Computed values

PBE run on Si₂N₂O in Cmc2₁, no. 36, +2% uniaxial strain parallel to [010] finished: volume = 12.3 Å³/atom; vs lab value: unstrained Si2N2O (Cmc21): volume 11.82 Å³/atom (diffraction)
PBEsol run on lithium magnesium chloride (LiMgCl₂) in P4/mmm, no. 123, under 10 GPa pressure finished: volume = 17.1 Å³/atom
MACE-MPA-0 (machine-learned potential) run on Ge2HfTiO6 in Amm2 finished: volume = 13.5 Å³/atom
PBE run on In3Ga2AlAs6 in Cm finished: volume = 26.5 Å³/atom
PBE run on Ge2Sn3SiN8 in Pm, +1.5% biaxial strain in the (100) plane finished: volume = 14.7 Å³/atom
GFN1-xTB (tight binding) run on Pd in Im-3m finished: volume = 15.8 Å³/atom; vs lab value: Pd (Fm-3m): volume 14.71 Å³/atom (diffraction)
PET-OMat-S (machine-learned potential) run on perovskite KNiF₃, +2.4% uniaxial strain parallel to [110] finished: volume = 13.6 Å³/atom
r2SCAN run on InGaAsSb in Pmm2 finished: volume = 28.7 Å³/atom
rigid-ion Morse (force field) run on ilmenite-type MnGeO₃ in R3̄, no. 148, under 10 GPa pressure finished: volume = 10.0 Å³/atom; vs lab value: MnGeO3 (Pbca) at ambient pressure: volume 12.07 Å³/atom (diffraction)
optB88-vdW run on WC-type MoN finished: volume = 10.3 Å³/atom; vs lab value: MoN (P63mc): volume 10.01 Å³/atom (diffraction)
SevenNet-0 (machine-learned potential) run on VGe3 in Pm-3n finished: volume = 16.5 Å³/atom
PBEsol run on magnesium silver selenide (Mg₃Ag₂Se₄) in P4̄3m, no. 215 finished: volume = 24.8 Å³/atom
PBEsol run on ZrGe₃O₈ in Immm, no. 71 finished: volume = 10.3 Å³/atom
rev-vdW-DF2 run on tantalum telluride (TaTe₂) in P6₃/mmc, no. 194 finished: volume = 28.1 Å³/atom; vs lab value: TaTe2 (C2/m): volume 26.32 Å³/atom (diffraction)
PBEsol run on Na₅Cl₄Br in R3̄m, no. 166, biaxial ε∥ = -2.4%, (0001) plane finished: volume = 22.0 Å³/atom
GFN1-xTB (tight binding) run on Co8GeSi7 in R3 finished: volume = 11.6 Å³/atom